We ran r²SCAN on Al5BN6 (space group #157) ([0001] axis strained uniaxially by +1%) and found that its unit cell dimension a is 5.227 Å, its cell parameter along the c axis is 4.876 Å, its density is 3.307 g/cm^3, its ⟨dNN⟩ is 1.766 Å, its shortest B nearest-neighbour distance is 1.615 Å and its largest B–ligand distance in the first coordination shell is 1.646 Å.
When Ca2LaS3 (space group #164) is calculated with HSE06, the average volume per atom is 23.8 Å³ per atom.
We ran MACE-MPA-0 (machine-learned potential) on ZrRh2Li (space group #123) (remark: without LO-TO splitting) and found that its highest phonon wavenumber at q = 0 (without LO–TO splitting) is 414 cm⁻¹.
We ran HSE06 on CdPtH6 (space group #148) (remark: doubtful) and found that its hole effective mass mh* harmonically averaged over directions is 0.419 m₀.
We ran PET-OMAD-S (machine-learned potential) on Si7Ge9 (space group #156) and found that its average volume per atom is 21.4 Å³ per atom.
When TaRu5Al4 (space group #123) is calculated with MS0, the density of electronic states g(E) within roughly 0.2 eV on either side of the Fermi level is 0.559 states/eV per atom.
When Pt2CuZn5 (space group I4/mmm) is calculated with MACE-MPA-0 (machine-learned potential), the formation energy per atom is -0.35 eV/atom.
When NaH (space group Fm-3m) is calculated with LDA, the bulk modulus B0 is 28 GPa. As measured, it has a bulk modulus of 19.4 GPa (powder, high-pressure X-ray diffraction).
When NaLiMgS2 (space group #156) is calculated with PET-OMat-S (machine-learned potential), the Voigt–Reuss–Hill shear modulus is 20.09 GPa, the E_VRH is 50.87 GPa, the elastic tensor component C11 is 76.33 GPa, the elastic tensor component C12 is 29.63 GPa, the elastic tensor component C13 is 18.46 GPa and the elastic tensor component C33 is 50.64 GPa.
We ran PBEsol on Zn3Al2O6 (space group #160) (remark: without LO-TO splitting) and found that its highest phonon wavenumber at q = 0 (without LO–TO splitting) is 725 cm⁻¹.
We ran rev-vdW-DF2 on TiWSSe3 (space group #156) and found that its density of electronic states g(E) within roughly 0.2 eV on either side of the Fermi level is 0.294 states/eV per atom.
When AgGaSeTe (space group #24) is calculated with r²SCAN, the average volume per atom is 27.7 Å³ per atom.